Calculated properties

We ran DFT (r2SCAN) on Sr2Si3O8 (P21/c) and found that its energy gain upon hole self-trapping is 1.26 eV, its STH level depth is 2.84 eV and its depth of the self-trapped hole level on O is 2.84 eV.
We ran r2SCAN+rVV10 on La2SnO2 (I4/mmm) and found that its shear elastic modulus is 34 GPa and its modulus of elasticity is 85 GPa.
We ran r2SCAN+rVV10 on the Li2BaMg2Si2(0001) surface (R-3m) and found that its workfunction is 1.62 eV.
We ran DFT (r2SCAN) on Mo3N4 (R-3m) and found that its volumetric mass density is 8.38 g cm⁻³, its cohesive energy per atom is 5.60 eV atom⁻¹ and its density of states at the Fermi energy is 0.243 per eV per atom.
When LaYPb6 (Fm-3m) is calculated with DFT (r2SCAN), the incompressibility is 53 GPa.
When YFe2Si2 (I4/mmm) is calculated with DFT (r2SCAN), the volumetric mass density is 5.47 g cm⁻³, the formation energy with respect to competing phases is -33 meV atom⁻¹, the cohesive energy per atom is 5.14 eV atom⁻¹ and the density of states at the Fermi energy is 0.27 per eV per atom.
We ran DFT (r2SCAN) on the Ba2Nb4O7(001) surface (I4/mmm) and found that its surface energy σ is 0.61 J/m2.
When La2GaAlO6 (R-3) is calculated with PBE0, the formation energy per atom is -3.15 eV atom⁻¹.
When the BaNiGaO(001) surface (P4/nmm) (spin-unpolarized) is calculated with DFT (r2SCAN), the surface energy σ is 0.43 J/m2.
When Cs2SnGeS4 (P21/c) is calculated with r2SCAN+rVV10, the cell volume per atom is 33.6 Å^3/atom.
When Cs2Na (P-3m1) is calculated with r2SCAN+rVV10, the formation energy per atom is 0.06 eV atom⁻¹.
We ran DFT (r2SCAN) on LiGdSn (P63mc) (remark: the magnetic order is undecided) and found that its net spin moment is 0.00 μB per atom.
When the neutral O vacancy in ZrMoO4 (I41/amd) is calculated with r2SCAN+U, the total magnetic moment difference (cell with one vacancy minus perfect cell) is 2 μ_B.
When Na4Ag4GaAl7O16 (P3m1) is calculated with hybrid DFT (HSE06), the calculated band-gap energy is 3.55 eV.
We ran DFT (r2SCAN) on Zr4ON3 (Cmmm) and found that its net spin moment is 0.00 μB per atom.
When CoRhGe2 (P21/m) is calculated with DFT (r2SCAN), the incompressibility is 158 GPa.
We ran revTPSS on YHf5S8 (Cm) and found that its calculated band-gap energy is 0.00 eV.
When La6Si2O3N6 (P-1) is calculated with hybrid DFT (HSE06), the calculated smallest valence-to-conduction band separation at the same k-point is 1.22 eV and the calculated band gap in the presence of spin-orbit coupling is 0.90 eV.
We ran DFT (r2SCAN) on ZrPtAu2 (Pmmn) and found that its cell volume per atom is 17.6 Å^3/atom.
We ran r2SCAN+D4 on the (001) surface plane of LiCdSiO3(OH) (P21) and found that its IP is 7.41 eV.
When the Li3DyAs2(0001) surface (P-3m1) is calculated with DFT (r2SCAN), the surface energy σ is 0.59 J/m2.
We ran DFT (r2SCAN) on CsIr2Si2 (I4/mmm) and found that its cell volume per atom is 24.3 Å^3/atom.
We ran DFT (r2SCAN) on TaNi2Pt (Pmn21) and found that its cell volume per atom is 13.3 Å^3/atom.
When Pd2S (P-3m1) is calculated with DFT (r2SCAN), the formation energy per atom is -0.19 eV atom⁻¹.
We ran DFT (r2SCAN) on the Al2WO6(110) surface (P42/mnm) and found that its IP is 7.77 eV.
We ran r2SCAN+rVV10 on the La2Th2O7(110) surface (Fd-3m) (remark: may be polar) and found that its surface energy σ is 1.05 J/m2.
We ran DFT (r2SCAN) on the ZnTiNb2O8(100) surface (P-4m2) and found that its surface energy σ is 0.85 J/m2.
When Ti2W7N10 (Pm) is calculated with DFT (r2SCAN), the net spin moment is 0.00 μB per atom.
We ran r2SCAN+rVV10 on the (0001) surface of BaMgPbAs2 (R-3m) and found that its IP is 3.94 eV.
We ran DFT (r2SCAN) on Heusler Ni2HfAl (Fm-3m) and found that its incompressibility is 174 GPa.
When Sr3Al2N4 (Pnna) is calculated with an estimate of Ce³⁺'s light (PBEsol ΔSCF and a learned potential's force constants, scaled to measurement), the est. Ce(III) 5d-to-4f transition energy in emission is 2.26 eV.
We ran r2SCAN+rVV10 on the neutral Sn vacancy in Mg4SnAs4 (Pnma) (Sn-rich) and found that its ΔE_f is 2.59 eV.